How well do first-principles methods describe C3H7NO2 (P212121)?

Volume: calculated: r²SCAN+rVV10 8.03 Å³/atom | lab: 8.10 Å³/atom (23 K, diffraction); 8.29 Å³/atom (295 K, diffraction)